DFT results

With GGA-PBEsol, we obtain for orthorhombic Y2ScIrIn3Sn2 (space group Amm2, no. 38) a K0 of 82 GPa.

With SevenNet-l3i5 (machine-learned potential), we obtain for monoclinic Sc3Ag2Si4 (space group C2/m, no. 12) a frequency of the lowest Γ-point optical mode (negative values denote imaginary frequencies) of 65.71 cm⁻¹.

With PET-MAD-S 1.6+D3(BJ) (machine-learned potential), we obtain for rhombohedral CdSb2S4 (space group R-3m, no. 166) a V/N of 22.8 A^3/atom.

Calculations on MoMnF5 (space group C2/c) with GGA-PBEsol yield an enthalpy of formation of -2.14 eV per atom.

With PET-OMat-S (machine-learned potential), we obtain for cubic ZrNiCuIn (space group F-43m, no. 216) a GH of 49.11 GPa, an E_VRH of 130.4 GPa, an elastic stiffness coefficient c11 of 165.7 GPa, an elastic stiffness coefficient c12 of 105.9 GPa, an elastic stiffness coefficient c44 of 68.48 GPa and a VRH Poisson's ratio of 0.327.

Calculations on AlPb2NbO6 (space group Amm2) with r²SCAN yield a V/N of 12.3 A^3/atom.

Calculations on tetragonal GdPtSi (space group I4_1md, no. 109) with LDA+U+SOC yield a net magnetic moment μ of 2.39 μB per atom.

Calculations on tetragonal CsAg2PS4 (space group I-42m, no. 121) with GGA-PBEsol yield a volumetric mass density of 4.520 g/cc, an average nearest-neighbor distance ⟨dNN⟩ of 2.342 Å, a lattice constant a of 6.620 Å, a c-axis lattice parameter of 8.514 Å and an average of the 8 shortest interatomic distances from the Cs site of 3.362 Å.

With GGA-PBEsol, we obtain for Zr2PtNiGe2 (space group R3m) a CBM effective mass of 1.31 m0.

With HLE16, we obtain for orthorhombic Rb4O8ICl3 (space group Imm2, no. 44) a computed bandgap energy of 2.15 eV.

Calculations on cubic Mo4GaTe4Se4 (space group F-43m, no. 216) (+1.5% biaxial strain in the (001) plane, other dimensions held) with HSE06 yield a highest spin moment of any atom of 0.247 Bohr magnetons.

With vdW-DF-C09, we obtain for YZnPTe (space group R-3m) a computed bandgap energy of 0.00 eV.

With r²SCAN, we obtain for palmierite-type Ba3Nb2O8 (-0.5% biaxial strain in the (0001) plane) a CBM effective mass of 0.45 m0.

Calculations on tetragonal Zr2N2O (space group I4/mmm, no. 139) with HSE06 yield a computed Eg (direct) of 3.083 eV.

Calculations on beta-PbO (space group Pbcm) (at 2 GPa) with rev-vdW-DF2 yield a V/N of 18.3 A^3/atom. Experimentally, PbO (Pbcm) at ambient pressure has a volume of 19.22 Å³/atom (diffraction).

With PET-OMat-S+D3(BJ) (machine-learned potential), we obtain for monoclinic TiSn4S8Se2 (space group C2/m, no. 12) a GH of 18.96 GPa, an E_VRH of 47.44 GPa and a VRH Poisson's ratio of 0.251.

With G0W0+BSE, we obtain for orthorhombic HAlS2 (space group Pmn2_1, no. 31) (remark: doubtful) a reflectivity at 589 nm of 15.91 % and an optical constant n at 589 nm of 2.327.

Calculations on DyRu2BP (space group Cmcm) (-1.5% biaxial strain in the (001) plane) with GGA-PBEsol yield a near-Fermi-level density of states (DOS, window half-width ≈ 0.2 eV) of 1.671 states/eV per atom, an electron spin polarization in an energy window around EF of -71.02 %, a highest spin moment of any atom of 4.765 Bohr magnetons, an energy difference ΔE with respect to the unstrained lattice of 6.949 meV/atom and a direction-averaged in-plane stress σip (positive for tension) of -5.155 GPa.

With SCAN0, we obtain for Cs2MgIBr3 (space group Immm) (at 1.5 GPa) a reflectivity at 589 nm of 7.255 %, an optical constant n at 589 nm of 1.737, an imaginary part of the refractive index at 589 nm of 0.000, an optical constant n at 193 nm of 2.111 and an imaginary part of the refractive index at 193 nm of 0.101.

With rev-vdW-DF2, we obtain for orthorhombic HfO3 (space group Cmcm, no. 63) (-0.5% biaxial strain in the (010) plane) a computed bandgap energy of 2.73 eV.

Calculations on Rb3NiO2 (space group P42/mnm) (spins ferromagnetic) with SCAN yield a net magnetic moment μ of 0.17 μB per atom.

With rev-vdW-DF2, we obtain for trigonal W2SSeTe2 (space group P3m1, no. 156) an enthalpy of formation of -0.35 eV per atom.

With MACE-MPA-0 (machine-learned potential), we obtain for Fe2PbSi (space group P4/mmm) a frequency of the lowest Γ-point optical mode (negative values denote imaginary frequencies) of 42.60 cm⁻¹.

With HSEsol, we obtain for orthorhombic KNaMgCdBi2 (space group Pmm2, no. 25) a computed bandgap energy of 0.16 eV.

Calculations on fluorite-type PtSn2 (-0.75% biaxial strain in the (111) plane) with HSE06 yield a V/N of 22.4 A^3/atom. Experiment gives unstrained PtSn2 (Fm-3m) a volume of 22.19 Å³/atom (diffraction).

Calculations on Mg3CrO6 (space group R3) with MACE-MPA-0 (machine-learned potential) yield a GH of 46.73 GPa, an E_VRH of 124.3 GPa, an elastic stiffness coefficient c11 of 201.0 GPa, an elastic stiffness coefficient c12 of 100.0 GPa, an elastic stiffness coefficient c13 of 73.68 GPa and an elastic stiffness coefficient c33 of 201.9 GPa.

Calculations on tetragonal bromine (space group I4/mmm, no. 139) with PBEsol+D3(BJ) yield a V/N of 26.4 A^3/atom. In experiments on Br (Cmce), the volume is 32.25 Å³/atom (80 K, diffraction).

With HSE06, we obtain for trigonal ordered Cd0.125Zn0.875O (space group P3m1, no. 156) (+1% biaxial strain in the (11-20) plane) a computed Eg (direct) of 1.702 eV, an energy difference ΔE with respect to the unstrained lattice of 1.438 meV/atom and a direction-averaged in-plane stress σip (positive for tension) of 1.958 GPa.

Calculations on cubic Ca8Ir (space group Fm-3m, no. 225) with GGA-PBEsol yield a frequency of the lowest Γ-point optical mode (negative values denote imaginary frequencies) of 61.70 cm⁻¹.

With r²SCAN, we obtain for monoclinic Ti5Cr3C2N2 (space group C2, no. 5) (remark: doubtful) an enthalpy of formation of -0.75 eV per atom.

With LDA, we obtain for orthorhombic CuHS (space group Aem2, no. 39) a computed bandgap energy of 0.43 eV.

Calculations on monoclinic HfZrMo4O16 (space group C2, no. 5) (at 20 GPa) with r²SCAN yield a V/N of 11.1 A^3/atom.